[DFT-r2SCAN] Zr3NbN4 (I4/mmm): formation energy = -1.8 eV per atom
[vdW-DF2] Ir1 O4 Ru1 (Cmmm), biaxially strained by -2.25% in the (100) plane, cell otherwise fixed: density of states within about 0.2 eV of the Fermi level = 0.495 states/eV per atom, energy relative to the unstrained cell = 23.89 meV/atom, mean in-plane stress, positive in tension = -15.85 GPa
[SCAN] rock-salt VC (Fm-3m): volume = 9 Å³ per atom [expt.: volume 9.14 Å³/atom (diffraction)]
[DFT-PBE] As2 Ge1 K1 Na1 (Ima2), biaxial ε_∥ = -1%, (001) plane: volume = 29 Å³ per atom
[DFT-PBEsol] Ag1 In2 Li1 Se4 (I-4): lowest optical phonon at the zone centre (negative if imaginary) = 38.44 cm⁻¹
[DFT-PBE] face-centered cubic Li: density of states within about 0.2 eV of the Fermi level = 0.496 states/eV per atom, mean Fermi velocity = 7.975 10⁵ m/s, shear modulus (Hill average) = 5.62 GPa, Young's modulus (Hill average) = 14.86 GPa, elastic constant C11 = 16.39 GPa, elastic constant C12 = 12.70 GPa [expt.: Li (bcc, Im-3m): shear modulus 4.24 GPa (298 K); Li (phase not stated): Young's modulus 11.47 GPa (83 K)]
[DFT-PBEsol] Hf1 O8 Sn3 (P-4m2): volume = 11 Å³ per atom
[PBE0] ordered HgSe0.5Te0.5 (R3m), at the lattice parameters of Cd2SeTe (remark: doubtful: the k-mesh, or the interpolation on it, may be too coarse): computed band gap = 0.4 eV